Computed values

Task: estimate the WC result for FePt2Ga (I4/mmm).
Answer: V/N 14.1 A^3/atom

Q: What does DFT-PBEsol give for YNiIn (C2/m)?
A: The V/N is 20.1 A^3/atom.

Q: What does WC give for Au3Ag (Pmm2)?
A: The V/N is 17.3 A^3/atom.

Q: What does hybrid DFT (HSE06) give for NaCaYF6 (P3)?
A: The V/N is 12.3 A^3/atom.

Q: What does DFT (r2SCAN) give for Mg5ZnSTe5 (P3m1)?
A: The V/N is 30.9 A^3/atom.

Task: estimate the PET-OMat-S (machine-learned potential) result for C4H12Cl2CoN20 (P4nc) (at 16 GPa).
Answer: V/N 7.7 A^3/atom
Experiment gives C4H12Cl2CoN20 (P4nc) at ambient pressure a volume of 10.23 Å³/atom (153 K, diffraction).

Task: estimate the DFT-PBEsol result for Hf3TaAl2C2 (P-3m1) (P-3m1 order with 17% unlike pairs).
Answer: V/N 15.7 A^3/atom

Q: What does DFT-PBEsol give for La2CuIrAs2O2 (P-4m2) (-4.5% biaxial strain in the (001) plane)?
A: The V/N is 17.2 A^3/atom.

Q: What does DFT-PBEsol give for PdSiTe (Pca21) (+2% biaxial strain in the (100) plane)?
A: The V/N is 20.1 A^3/atom.

Task: estimate the DFT (r2SCAN) result for PbHf2ZrO7 (P21/m).
Answer: V/N 14.5 A^3/atom

Task: estimate the BEEF-vdW result for CoZn6Pd (P4/mmm) (at 20 GPa).
Answer: V/N 12.3 A^3/atom

Task: estimate the DFT-PBEsol result for W3Ti2Si2C7 (R3m) (+2% uniaxial strain along [0001]).
Answer: V/N 12.1 A^3/atom

Q: What does HSEsol give for bcc antimony (at 2 GPa)?
A: The V/N is 24.8 A^3/atom.
In the lab, Sb (R-3m) at ambient pressure shows a volume of 30.21 Å³/atom (299 K, diffraction).

Q: What does DFT (r2SCAN) give for NaMnSi2O6 pyroxene (spins ferromagnetic)?
A: The V/N is 10.6 A^3/atom.
As measured, NaMnSi2O6 (C2/c) has a volume of 10.60 Å³/atom (diffraction).

Q: What does DFT-PBEsol give for TiMnAu6 (P4/mmm)?
A: The V/N is 16.7 A^3/atom.

Task: estimate the DFT-PBEsol result for TiNi4Zn2Ge (P4/mmm).
Answer: V/N 12.0 A^3/atom

Task: estimate the DFT (r2SCAN) result for ScCa2TaO6 (P4/mmm).
Answer: V/N 12.9 A^3/atom

Q: What does DFT-PBEsol give for chalcostibite CuSbS2 (Pnma) (at 3 GPa)?
A: The V/N is 19.2 A^3/atom.
In experiments on CuSbS2 (Pnma) at ambient pressure, the volume is 20.69 Å³/atom (diffraction).

Q: What does DFT-PBEsol give for Ca2GeS3 (C2/c)?
A: The V/N is 21.7 A^3/atom.

Task: estimate the r2SCAN+rVV10 result for Mn2Ga2S5 (P-3m1) (spins ferromagnetic).
Answer: V/N 19.9 A^3/atom

Task: estimate the PET-OMat-S (machine-learned potential) result for CsIn4I5 (R-3m).
Answer: V/N 46.7 A^3/atom

Q: What does DFT (LDA) give for sulfur dioxide (Aea2)?
A: The V/N is 15.0 A^3/atom.
In experiments on it, the volume is 18.45 Å³/atom (143 K, diffraction).

Task: estimate the DFT (r2SCAN) result for VSn (P6/mmm) (+1% biaxial strain in the (10-10) plane).
Answer: V/N 20.0 A^3/atom

Q: What does DFT (r2SCAN) give for Nb4CoP (P4/mcc)?
A: The V/N is 15.6 A^3/atom.
Measurements on Nb4CoP (P4/mcc) find a volume of 15.58 Å³/atom (diffraction).